GGA-PBEsol run on monoclinic MgBe2PN (space group C2/m) finished: average bond length from N to its 4 closest atoms = 1.858 Å, average bond length from P to its 4 closest atoms = 2.139 Å
HSE06@PBE run on trigonal MgZn2Te3 (space group P3m1) finished: theoretical smallest direct gap = 2.237 eV
GGA-PBEsol run on CaP3 (space group C2/m) finished: D(E) averaged from about 0.4 eV below to about 0.4 eV above EF = 0.079 states/eV per atom
PBE+D4 run on rock-salt LuSe (110) surface (space group Fm-3m), 15.9 Å film finished: D(E) averaged from about 0.2 eV below to about 0.2 eV above EF = 0.608 states/eV per atom
LDA run on trigonal PdNiAl3 (11-20) surface (space group P3m1), 6.1 Å film finished: mean NN distance = 2.428 Å, film thickness (nucleus to nucleus) = 4.157 Å, minimum atomic pair distance r_min = 2.347 Å
PBE+D3(BJ) run on Be2IBr3 (space group Cm) finished: me* = 0.57 m₀
GGA-PBE run on monoclinic Hf5ZrN6 (100) surface (space group C2/m), 4.8 Å film finished: surface formation energy = 2.85 J m-2
r²SCAN run on monoclinic TaVO5 (010) surface (space group P21/m), 3.7 Å film finished: theoretical electronic band gap = 2.27 eV
PBE+D3(BJ) run on trigonal ordered In0.75Ga0.25Te0.5Se0.5 (space group P3m1), Pb on the In site (Pb_In) (next to 1 In and 3 Te), 1 in 12 finished: substitution energy = 1.04 eV
PET-MAD-S 1.6 (machine-learned potential) run on Re2AlB2 (space group Cmmm), neutral B vacancy, 25-atom cell, from the pure elements finished: energy of formation = -0.85 eV
GGA-PBE run on trigonal SrGaAl2Si (space group P-3m1) finished: ΔHf = -0.23 eV atom⁻¹
HSE06@PBE run on α-quartz GeO2 (space group P3121), (0001) surface, 9.4 Å film finished: theoretical smallest direct gap = 4.925 eV [expt.: bulk GeO2 (hexagonal, quartz type, P3121): band gap 6.6 eV]
r2SCAN+D3(BJ) run on monoclinic ordered GaTe0.25Se0.75 (space group P2/m), isolated sheet, 1 layer finished: mean NN distance = 2.468 Å, vertical distance between the top and bottom atoms = 4.931 Å, a-axis lattice constant = 3.841 Å, b-axis length = 6.623 Å
vdW-DF2 run on M'-YTaO4 (space group P2/c) finished: theoretical electronic band gap = 3.99 eV [expt.: optical gap 5.1 eV (at an unstated temperature, from absorption and luminescence, on a powder)]
GGA-PBE run on monoclinic MnSb4 (110) surface (space group C2/m), 7.9 Å film finished: D(E) averaged from about 0.2 eV below to about 0.2 eV above EF = 0.547 states/eV per atom, electron spin polarization in an energy window around EF = 10.15 %, highest spin moment of any atom = 3.426 μB
r²SCAN run on RbInS2 (space group I4/mcm), neutral In interstitial, 32-atom cell, from the pure elements finished: energy of formation = 3.87 eV